- magnesium copper oxide (Mg₇CuO₈) (space group R3̄m), at 5 GPa: MACE-MPA-0 (machine-learned potential) mean atomic volume 9.4 Å³/atom
- ZrCo3Al2 (space group P4/mmm): LDA mean atomic volume 12.3 Å³/atom
- Pt₂Se₃Te₃W (space group Cm), at 4 GPa: rev-vdW-DF2 mean atomic volume 22.8 Å³/atom
- BrF₂Na (space group R3̄m), at 15 GPa: GGA-PBEsol mean atomic volume 13.8 Å³/atom
- Cu3BS4 (space group I-42m): GGA-PBEsol mean atomic volume 15.3 Å³/atom
- strontium hexafluorozirconate (SrZrF₆) (space group R3̄): GAM mean atomic volume 22.2 Å³/atom
- copper silver phosphide (Cu₅AgP) (space group P4/mmm): PET-OMat-S (machine-learned potential) mean atomic volume 13.5 Å³/atom
- intermetallic Sc₂Cu₂Ga (space group P4/mbm): PET-OMat-S (machine-learned potential) mean atomic volume 17.1 Å³/atom
- gold silver antimonide (Au₅Ag₄Sb) (space group P3m1): GGA-PBEsol mean atomic volume 19.8 Å³/atom
- Ga₂In₂PSb₃ (space group P3m1), at 2 GPa: r²SCAN0 mean atomic volume 28.1 Å³/atom
- intermetallic Co₂PtPd (space group P4/mmm), +1% uniaxial strain along [001]: EAM (force field) mean atomic volume 13.0 Å³/atom
- intermetallic Au₃Cd (space group I4/mmm), -1% uniaxial strain along [110]: LDA mean atomic volume 17.1 Å³/atom; vs experiment: unstrained Au3Cd (P4/mmm): volume 17.46 Å³/atom (diffraction)
- Ga₄In₂P₃Sb₃ (space group P3m1): GGA-PBEsol mean atomic volume 26.0 Å³/atom
- Al₄As₄BSb (space group R3m): GGA-PBEsol mean atomic volume 22.3 Å³/atom
- Ca₃NP₂Y (space group Immm), +0.75% uniaxial strain along [001]: r²SCAN mean atomic volume 22.4 Å³/atom
- intermetallic Mn₅Rh (space group Cmmm): r²SCAN mean atomic volume 14.2 Å³/atom